Simulation summary

Within DFT-PBE, a TiMo(100) slab (Cmmm, No. 65) (9.5 Å thin film) is found to have a work function of 3.6 eV.

a PtPd(100) slab (C2/m, No. 12) (13.7 Å thin film) was studied in EAM (force field), where its surface energy equals 1.9 J/m².

Within PET-OMAD-S+D3(BJ) (machine-learned potential), ordered BiSbS1.5Te1.5 (Cm, No. 8) is found to have a formation energy of -0.3 eV per atom.

Within HSE06@PBE, the (11-20) surface of A-type Y2O3 (P-3m1) (7.3 Å film) is found to have an electron affinity of 1.4 eV. Measurements on Y2O3 (Ia-3) find an electron affinity of 1.84 eV.

Within rSCAN, InVC2 (R3m, No. 160) (remark: doubtful) is found to have a hole mass (harmonic mean over directions) of 0.735 m_e.

ordered LiI0.5Cl0.5 (P4/mmm, No. 123) was studied in DFT-PBE (remark: doubtful: the cell and its end members may not have kept one structure), where its energy of mixing from LiCl and LiI in the Fm-3m structure equals 75.16 meV/atom.

La2Al2I (P6_3/mmc, No. 194) was studied in DFT-PBEsol, where its lattice constant a equals 4.362 Å, its lattice constant c equals 17.23 Å, its density equals 5.365 g/cm³, its mean distance to the nearest neighbour equals 2.965 Å and its shortest distance between two atoms equals 2.528 Å. In experiments on La2Al2I (P63/mmc), a = 4.372, c = 17.605 Å (diffraction).

an InBi(100) slab (P4/nmm, No. 129) (7.5 Å thin film) was studied in DFT-PBE, where its surface energy equals 0.4 J/m².

Within DFT-PBE, a WMoN(110) slab (Imma, No. 74) (4.5 Å thin film) is found to have a work function of 4.2 eV.

Fe3Co2Ni7 (P2/m, No. 10) was studied in MACE-MPA-0 (machine-learned potential), where its elastic Debye temperature equals 505.0 K.

P incorporated on the N sublattice (PN) (site 2 of 4) in ordered Hf0.5Zr0.5N (P-6m2, No. 187) (P doping level: 4.17%) was studied in DFT-r2SCAN, where its density of states within about 0.4 eV of the Fermi level equals 0.251 states/eV per atom.

Within RPBE+D3, a neutral Ge monovacancy (VGe) in ordered Sn0.5Ge0.5 (Pmma, No. 51) (32-site supercell) is found to have a density of states within about 0.4 eV of the Fermi level of 0.290 states/eV per atom.

HfV2H4 (I4_1/a, No. 88) was studied in LAK, where its density of states within about 0.4 eV of the Fermi level equals 0.403 states/eV per atom.

Mo3GeSi5 (Cm, No. 8) was studied in DFT-PBEsol, where its density equals 6.814 g/cm³, its mean distance to the nearest neighbour equals 2.594 Å, its lattice constant a equals 8.515 Å, its lattice constant b equals 3.211 Å, its lattice constant c equals 9.641 Å and its β of the conventional cell equals 112.2 °.

A neutral Si monovacancy (VSi) (next to 1 Ge, 4 Si and 5 W) in W3GeSi5 (Fmm2, No. 42) (27-site supercell) was studied in r2SCAN+D3(BJ)-ATM, where its density of states within about 0.4 eV of the Fermi level equals 0.323 states/eV per atom.

GeSiO3 (R-3) was studied in HSE06@PBE, where its calculated smallest direct gap equals 4.843 eV.

Within rSCAN, an ordered Hf0.5Ti0.5O2(100) slab (I-4m2, No. 119) (3.9 Å thin film) is found to have an electron affinity of 3.4 eV.

A neutral As monovacancy (VAs) (site 6 of 7) in Ga6AlAs7 (Cm, No. 8) (relative to the pure elements, supercell of 42 atoms) was studied in DFT-PBEsol, where its formation energy equals 3.1 eV.

Within DFT-r2SCAN, Ti2VN3 (I4/mmm, No. 139) is found to have a lattice constant a of 2.965 Å, a lattice constant c of 12.64 Å, a density of 5.642 g/cm³, a mean distance to the nearest neighbour of 2.061 Å and a shortest distance between two atoms of 2.025 Å.

Within DFT-PBE, a SnGe5(11-20) slab (P3m1, No. 156) (4.2 Å layer with hydrogen surface passivation) is found to have a distance between the film's outermost nuclei other than H of 2.204 Å and a shortest distance between two atoms other than H of 2.459 Å.

A nanosheet of α-SnS (Pnma, No. 62) (2-layer stack) was studied in HSE06@PBE (remark: doubtful), where its calculated smallest direct gap equals 1.968 eV. Measurements on bulk SnS (alpha-SnS, orthorhombic Pnma) find a smallest direct gap of 1.39 eV (single crystal, 27 K, spectroscopic ellipsometry).

ordered Hf1.5Ti0.5CN (P4mm, No. 99) was studied in DFT-PBE, where its density of states within about 0.4 eV of the Fermi level equals 0.239 states/eV per atom.

Cd incorporated on the Ga sublattice (CdGa) in BaLaGaO4 (P2_12_12_1, No. 19) (1 out of 4) was studied in LAK, where its net spin moment of the cell equals 1 μB and its largest spin moment on one atom equals 0.270 μB.

HfTi3O8 (Immm) was studied in DFT-PBEsol, where its lattice constant a equals 6.028 Å, its lattice constant b equals 6.552 Å and its lattice constant c equals 6.603 Å.